Simulation summary

PET-MAD-S 1.6 (machine-learned potential) gives Pd3Pt3Ag2 (space group C2/m, monoclinic) an average volume per atom of 16 Å3/atom.
WC gives hexagonal Na3Sb (space group P63/mmc) (at 8 GPa) an average volume per atom of 23 Å3/atom. In the lab, Na3Sb (P63/mmc) at ambient pressure shows a volume of 29.48 Å³/atom (diffraction).
HSE06 predicts that Ba3Sb2O8 (space group R-3m, rhombohedral) has a calculated band gap of 4.7 eV.
PBEsol gives half-Heusler LiMgP a heat of formation of -0.8 eV/atom.
PET-OMat-S (machine-learned potential) gives Cs2Pb2Br3Cl3 (space group Cm, monoclinic) an average volume per atom of 38 Å3/atom.
PBEsol predicts that Al2S2Se (space group I4_1md, tetragonal) has a mean clamped-ion dielectric constant of 4.910, a polarization-averaged long-wavelength refractive index of 2.216 and an optical anisotropy Δn (ne − no) of -0.057.
r2SCAN gives TaPt (space group Cmcm, orthorhombic) a density of states within about 0.2 eV of the Fermi energy of 0.761 states/eV per atom and a Fermi-surface average of vF of 3.550 10⁵ m/s.
PET-OMat-S (machine-learned potential) predicts that NbRh2Al3 (space group P4/mmm, tetragonal) (-1% biaxial strain in the (001) plane) has an average volume per atom of 15 Å3/atom.